Simulation summary

When YAlO3 (P63/mmc) is measured, the volume is 12.34 Å³/atom (diffraction). Calculations on YAlO3 [Imma] with HSE06 yield a volume of 10.1 Å³/atom.

In experiments on TiS3 (P21/m), the highest zone-centre phonon is 559 cm⁻¹ (298 K, Ag mode, Raman). With GFN1-xTB (tight binding), we obtain for TiS3 [Cmcm, no. 63] (remark: doubtful: it relaxed to a cell whose proportions differ from the given one's by over 8%; without LO-TO splitting) a top zone-centre optical mode of 484 cm-1.

With LDA, we obtain for PtTiNb2S8 [P3m1, no. 156] (biaxially strained by +2.4% in the (0001) plane) a volume of 18.3 Å³/atom.

Calculations on Ga2SbS4 [I4/m, no. 87] (biaxially strained by +2.4% in the (001) plane, cell otherwise fixed) with r2SCAN yield a mean NN distance of 2.367 Å, a smallest first-neighbour distance of sulfur of 2.298 Å and a first-shell S bond distance (max.) of 2.298 Å.

Calculations on LaRhGe3 [I4mm, no. 107] (cell parameters taken from LaCoGe3) with rev-vdW-DF2 yield an electronic density of states near the Fermi level (within about 0.2 eV) of 0.309 states/eV per atom.

Calculations on BaCuSi [P6_3/mmc, no. 194] with vdW-DF3-opt2 yield a heat of formation of -0.30 eV/atom.

Calculations on AlNb2C2 [Immm, no. 71] with r2SCAN (remark: without LO-TO splitting) yield a top zone-centre optical mode of 625 cm-1.

With N12, we obtain for YPt2Cu [P4/mmm, no. 123] (cell parameters taken from YPt2Pd) an electronic density of states near the Fermi level (within about 0.2 eV) of 0.200 states/eV per atom and a Fermi velocity averaged over the Fermi surface of 6.829 10⁵ m/s.

With PBEsol, we obtain for MgCd2Zn3Te6 [Cm, no. 8] a m_e* of 0.09 mₑ.

Calculations on Ba2SrIn2 [P-3m1, no. 164] with LDA yield a volume of 38.7 Å³/atom.

Calculations on BaAsPN4 [Cc, no. 9] with PBEsol yield a harmonic average of the effective mass of holes over crystal directions of 3.013 mₑ, a polycrystalline shear modulus in the Voigt-Reuss-Hill approximation of 57.49 GPa, an aggregate Young's modulus Y (VRH) of 145.2 GPa, a ν (Hill average) of 0.262 and a longitudinal wave speed c_L in a polycrystal of 5.979 km/s.

With HSE06, we obtain for Ga3PAs2 [Imm2, no. 44] (cell parameters taken from In3PAs2) a calculated band gap E_g of 0.00 eV.

Calculations on Nb3CrC4 [Pm-3m, no. 221] with PBEsol+DMFT yield a largest screened d-shell local moment in the paramagnetic phase of 1.720 μ_B and a maximum short-time (τ = 0) d-shell moment of 2.479 μ_B.

Calculations on Ti7MnGe4 [C2/m, no. 12] with PET-OMat-S (machine-learned potential) (remark: doubtful: the cell and its end members may not have kept one structure) yield a mixing energy relative to Mn2Ge and Ti2Ge in the I4/mmm structure of -57.63 meV per atom.

Calculations on LiAgBiAsO6 [R3] with HSE06 yield a heat of formation of -1.01 eV/atom.

With TM, we obtain for Zn2GeSiP4 [I-42m] (on the lattice of Zn2GeSiAs4) a calculated direct band gap of 0.294 eV.

With PET-MAD-S 1.6+D3(BJ) (machine-learned potential), we obtain for two-layer pseudowollastonite (CaSiO3) [C2/c] (+1.2% uniaxial strain along [001]) a strain energy per atom of 0.680 meV per atom and a uniaxial stress (tension positive) of 1.449 GPa.

With MS0, we obtain for Hf6NbCr2In3 [Cmmm, no. 65] a volume of 19.3 Å³/atom.

Calculations on As2S2Se [R-3m, no. 166] with PET-OMat-S+D3(BJ) (machine-learned potential) yield a heat of formation of -0.13 eV/atom.

With PBEsol, we obtain for Rb2TlInO4 [P2/m, no. 10] (biaxially strained by +1% in the (010) plane) a lowest zone-centre optic mode frequency (negative when imaginary) of 69.61 cm-1, an average ε_∞ of 4.676 and a n_avg (long-wavelength limit, mean over directions) of 2.163.

With HSE06, we obtain for Li2CaGeSe2S2 [Fmm2, no. 42] a volume of 21.3 Å³/atom.

Calculations on PdAl [Pm-3m, no. 221] (cell parameters taken from PdCu) with WC yield a calculated band gap E_g of 0.00 eV.

With r2SCAN, we obtain for TaNbCu3Al3 [P4mm, no. 99] (biaxially strained by +1.5% in the (001) plane) a cell length a of 3.903 Å, a lattice parameter c of 7.787 Å, a mass per unit volume of 7.637 g/cm³, a mean NN distance of 2.642 Å, a smallest first-neighbour distance of copper of 2.563 Å and a first-shell Cu bond distance (max.) of 2.902 Å.

With r2SCAN, we obtain for PbZnSn2Se4 [Pmmm, no. 47] a mass per unit volume of 6.688 g/cm³, a mean NN distance of 2.844 Å, a cell length a of 4.077 Å, a length of lattice vector b of 5.987 Å, a lattice parameter c of 8.399 Å and an average distance from the Zn site to its 6 nearest neighbors of 2.810 Å.